* neodymium tetraboride in #127: vdW-DF3-opt2 ΔEf -0.6 eV/atom [lab value: formation enthalpy -266 kJ/mol (give or take 0.016, at 298 K)]
* Na6Si3OS8 in #14: optB86b-vdW ΔEf -1.3 eV/atom